Simulation summary

AgCu2GaS4 (I-42m); PET-OMat-S (machine-learned potential) (remark: without LO-TO splitting); highest optical phonon frequency at Γ: 329 cm⁻¹
Ti2PdN (R3m); PBEsol+DMFT; largest persistent d-electron local moment in the paramagnet: 0.145 μB; largest instantaneous d-electron local moment: 1.558 μB; effective mass enhancement: 1.160
SrAuNiZn (R3m); PBEsol; Θ_D (elastic): 187.9 K
rhombohedral InZnPtBa (R3m), uniaxial [0001] strain of +1.5%, laterally clamped; r2SCAN; density of states within about 0.2 eV of the Fermi energy: 0.409 states/eV per atom; average band velocity magnitude at E_F: 5.405 10⁵ m/s; strain-induced change in total energy: 1.242 meV/atom; axial stress under uniaxial loading (tensile positive): 1.044 GPa
TiVW (P3m1); PBEsol; mean ρ_0 × λ over crystal directions: 7.288 10⁻¹⁶ Ω m²; basal-plane resistivity scaling figure of merit (ρ_0λ): 7.932 10⁻¹⁶ Ω m²; product of resistivity and electron mean free path along the c direction: 6.271 10⁻¹⁶ Ω m²; Poisson's ratio from the Hill-averaged bulk and shear moduli: 0.354; aggregate compressional wave velocity V_P: 5.235 km s⁻¹; shear sound speed (polycrystalline): 2.487 km s⁻¹
FrTl2NbSe4 (I-42m); PBEsol; average volume per atom: 33 A^3/atom
trigonal TiO2 (P-3m1); rVV10; average volume per atom: 12 A^3/atom [observed: TiO2 (P42/mnm): volume 10.41 Å³/atom (diffraction)]
cubic SnFeRuZr (F-43m), uniaxial strain ∥ [110]: +2.4%; r2SCAN; strain-induced change in total energy: 7.660 meV/atom; axial stress under uniaxial loading (tensile positive): 6.377 GPa
Li2MgGeSe2S2 (C2); WC; average volume per atom: 22 A^3/atom
InAlP2 (P-4m2), -3% biaxial strain in the (100) plane; PBEsol; strain-induced change in total energy: 19.03 meV/atom; mean biaxial stress (tension positive): -4.484 GPa
trigonal Al5ScN6 (P3m1); PBEsol; B_0: 187 GPa
monoclinic Pt2IrV3 (C2/m); PET-OMat-S (machine-learned potential); minimum optical phonon frequency ω_min at the Γ point (imaginary modes negative): 83.67 cm⁻¹